Calculated properties

Formula & Space group & Method & Atomic volume [Å^3/atom] & measured \\
\hline
V6MnFe & I4/mmm, #139 & r2SCAN meta-GGA & 12.8 & - \\
TlSr2LaS4 & P2/m & r²SCAN+rVV10 & 27.7 & - \\
HI3O8 & P21/c, #14 & r²SCAN+rVV10 & 13.3 & volume 13.78 Å³/atom (299 K, diffraction) \\
CsRb2OCl & Amm2, #38 & r²SCAN+rVV10 & 32.1 & - \\
Cr2P5O15 & P2/c, #13 & r²SCAN+U & 12.3 & - \\
RbHS2O7 & P21/c & r2SCAN meta-GGA & 14.9 & - \\
Y2Ru2CP2 & C2/m, #12 & r2SCAN meta-GGA & 16.5 & - \\
Zr2MnIr3Si4 & P-4m2, #115 & r2SCAN meta-GGA & 15.6 & - \\
SrYZn2 & P4/mmm, #123 & r2SCAN meta-GGA & 25.3 & - \\
Rb2SrMgI6 & R-3, #148 & r²SCAN+rVV10 & 42.9 & - \\
DyCoC2 & Amm2 & r2SCAN meta-GGA & 11.8 & - \\
Ba2CaPdO6 & Fm-3m & r2SCAN meta-GGA & 14.6 & - \\
V6Mn5Ru & Immm, #71 & r2SCAN meta-GGA & 13.4 & - \\
NiSnTe4 & P2/m, #10 & r²SCAN+rVV10 & 26.9 & - \\
ordered ScTa0.5Nb0.5C2 & P2/m, #10 & r2SCAN meta-GGA & 11.7 & - \\
Rb2Se5 & P212121, #19 & r²SCAN+rVV10 & 31.3 & volume 32.22 Å³/atom (diffraction) \\